First-principles data

DFT-r2SCAN run on Ta2CN in P3m1, trigonal (remark: without LO-TO splitting) finished: ω_max(Γ) = 680 cm-1
SevenNet-l3i5 (machine-learned potential) run on MgPbSn4Se6 in P2/m, +3.6% shear strain between [001] and [010] finished: E_strain = 3.374 meV/atom, shear stress component = 1.106 GPa
WC run on RbSrSb in P4/nmm, tetragonal (remark: doubtful) finished: reciprocal of the direction-averaged inverse hole effective mass = 0.895 m0
DFT-PBEsol run on fluorite-type PtIn2 finished: incompressibility = 110 GPa
HISS run on 1T-Sc2CCl2 in P-3m1 finished: theoretical minimum direct band gap = 2.433 eV
DFT-PBEsol run on ordered Sc0.25Ga0.5Al0.25N in I-4, tetragonal finished: ε(0) = 10.9
DFT-r2SCAN run on Rb3TaSe2Po2 in Fmm2, orthorhombic finished: formation energy per atom = -1.04 eV atom⁻¹
HSE03 run on TiTaSnSe6 in P3m1, trigonal, keeping the HfTaSnSe6 lattice finished: theoretical bandgap = 0.00 eV
DFT-HSE06 run on inverse Heusler Mn2CoSi in F-43m, cubic (remark: doubtful) finished: formation energy per atom = -0.08 eV atom⁻¹
MACE-MPA-0 (machine-learned potential) run on BaPdS2O6 in C2/c finished: min. optical phonon freq. at Γ (imag. as negative) = 32.88 cm-1
DFT-r2SCAN run on InAl2As3 in Imm2, orthorhombic finished: largest As–ligand distance in the first coordination shell = 2.645 Å
DFT-HSE06 run on Ag2CuAl3 in Cmmm finished: theoretical bandgap = 0.00 eV
PET-OMat-S (machine-learned potential) run on Al2PAs in Pmc21, +1.5% uniaxial strain along [100] finished: average κL at 300 K = 38.84 W/(m K), average lattice thermal conductivity of the isotopically pure crystal at 300 K = 38.84 W/(m K)
DFT-PBEsol run on RbRhTe2 in R-3m (remark: without LO-TO splitting) finished: ω_max(Γ) = 199 cm-1
r2SCAN+SOC run on Pt5In in P-62m, hexagonal finished: mean density of states in a window of roughly ±0.2 eV centred on EF = 0.894 states/eV per atom
WC run on Zr3Zn in Pm-3m, cubic (remark: doubtful) finished: ⟨vF⟩ = 2.891 10⁵ m/s
DFT-HSE06 run on B2CTe in I-42d finished: theoretical minimum direct band gap = 0.989 eV, reciprocal of the direction-averaged inverse hole effective mass = 0.376 m0
BLYP run on LiTlSSe in I212121, orthorhombic finished: electron effective mass m* = 0.21 m0
DFT-HSE06 run on Na4GaICl4 in C2/m, monoclinic finished: theoretical bandgap = 4.59 eV
r2SCAN0 run on YSc4GaN6 in P-3m1, trigonal, keeping the YSc4InN6 lattice finished: theoretical bandgap = 2.25 eV
MVS run on ordered RbLiSe0.5Te0.5 in P4mm, tetragonal (remark: doubtful) finished: reciprocal of the direction-averaged inverse hole effective mass = 0.912 m0
DFT-PBEsol run on In2S3 in R-3c, -1% biaxial strain in the (11-20) plane finished: volume = 21.7 A^3/atom [experiment: unstrained In2S3 (R-3c): volume 21.83 Å³/atom (diffraction)]
DFT-PBEsol run on Au2Sn in P4/nmm, tetragonal finished: c-axis resistivity scaling figure of merit (ρ0λ) = 10.27 10⁻¹⁶ Ω m²
WC run on MgCd4Te5 in I-4m2 finished: theoretical bandgap = 1.00 eV